Calculated properties

[r2SCAN meta-GGA] Ba2ZnBr4F2 (space group P-4m2): shear modulus of elasticity = 13 GPa, elastic modulus (E) = 34 GPa
[r2SCAN+rVV10] Rb2La2Ti3O10 (space group I4/mmm): shear modulus of elasticity = 55 GPa, elastic modulus (E) = 142 GPa
[r2SCAN meta-GGA] Mo2ZnN (space group P-3m1): shear modulus of elasticity = 71 GPa, elastic modulus (E) = 192 GPa
[r2SCAN meta-GGA] Pt2ZnP (space group P21), no spin: shear modulus of elasticity = 47 GPa, elastic modulus (E) = 128 GPa
[DFT (PBE)] EuPt2 (space group Fd-3m): shear modulus of elasticity = 59.2 GPa, elastic modulus (E) = 155 GPa
[DFT (PBE)] Y3BeB5 (space group P-62m): shear modulus of elasticity = 122 GPa, elastic modulus (E) = 285 GPa
[DFT (PBE)] Tm3Co3Ni4B2 (space group R3m): shear modulus of elasticity = 76.4 GPa, elastic modulus (E) = 196 GPa
[r2SCAN meta-GGA] MoSi2-type Ti2Pd: shear modulus of elasticity = 65 GPa, elastic modulus (E) = 172 GPa
[DFT (PBE)] Y2ReOs3 (space group P63/mmc): shear modulus of elasticity = 46 GPa, elastic modulus (E) = 130 GPa
[r2SCAN+U] Y3Al3Cr2O12 (space group Ia-3d): shear modulus of elasticity = 99.6 GPa, elastic modulus (E) = 253 GPa
[r2SCAN+rVV10] brucite Mg(OH)2: shear modulus of elasticity = 46 GPa, elastic modulus (E) = 109 GPa [expt.: shear modulus 33.4 GPa (Brillouin elastic constants)]
[r2SCAN meta-GGA] ScNiPt6 (space group Fm-3m): shear modulus of elasticity = 87.8 GPa, elastic modulus (E) = 234 GPa